Calculated properties

N2Zr3 (#167) by GAM => heat of formation -0.9 eV atom⁻¹
mercury selenide (HgSe) (#136) by PET-MAD-S 1.6 (machine-learned potential) => volume per atom 31 Å³/atom; vs measured: HgSe (F-43m): volume = 27.98 Å³/atom (diffraction)
O12Ti6W (#148) by r2SCAN+D3(BJ) => maximum local spin moment 1.150 Bohr magnetons
SnSi4C (Imm2) by r2SCAN meta-GGA => longest Sn–neighbour distance in the first coordination sphere 2.261 angstrom
GaZr3 (#221), on the lattice of Zr3Sn by GGA-PBEsol (remark: doubtful: two programs disagree under PBEsol) => λe-ph 0.456
NiPt3Ta6 (#38) by GGA-PBEsol => longest Pt–neighbour distance in the first coordination sphere 3.289 angstrom
CuTa (#59) by WC => density of states within about 0.2 eV of the Fermi energy 0.479 states/eV per atom, mean Fermi velocity ⟨vF⟩ 4.254 10⁵ m/s
Mg3S2Se4Zn3 (#8) by r2SCAN meta-GGA => volume per atom 23 Å³/atom
Al2Co4InMn (#47) by HSE06 hybrid DFT => density of states within about 0.2 eV of the Fermi energy 0.363 states/eV per atom, spin polarisation of the electronic states near the Fermi level -27.22 %, maximum local spin moment 3.839 Bohr magnetons
FeRhNi (I4mm) by GGA-PBEsol => B0 216 GPa
AgAlSn (F-43m) by PET-OMat-S (machine-learned potential) => volume per atom 22 Å³/atom
AlNbO4 (Pnc2) by GGA-PBEsol (remark: without LO-TO splitting) => highest Γ-point phonon frequency 865 cm⁻¹